MoNb7N8 (Pmmm) was studied in vdW-DF-C09, where its calculated energy gap equals 0.00 eV. Within r²SCAN, Ni (I4/mmm) (pressure: 4 GPa) is found to have a calculated energy gap of 0.00 eV. Experimentally, Ni (Fm-3m) at ambient pressure has a band gap of 0 eV (a metal, no gap). Within PBEsol+D3, GaAl3N4 (P-4m2) (pressure: 15 GPa) is found to have a calculated energy gap of 3.17 eV. Experimentally, GaAl3N4 (alloy, P63mc) has a band gap of 5.2 eV (film, doped, 295 K, photoluminescence). Within PBEsol0, CdZn5Se6 (P3m1) (fixed CdZn5S6 cell) is found to have a calculated energy gap of 3.27 eV. Measurements on unstrained CdZn5Se6 (alloy, F-43m) find a band gap of 2.43 eV (295 K, free-exciton photoluminescence). Within LAK, Ga3Al2InN6 (P31m) is found to have a calculated energy gap of 2.79 eV. CsCaBr3 (P6_3/mmc) was studied in HSE06@PBE, where its calculated energy gap equals 5.64 eV. Within GGA-PBEsol, cubic WO3 (-0.75% equibiaxial strain in (001)) is found to have a calculated energy gap of 0.60 eV. Experiment gives unstrained WO3 (P21/c) a band gap of 2.8 eV (approximate). Zr3NbC4 (Pm-3m) was studied in LDA, where its calculated energy gap equals 0.00 eV.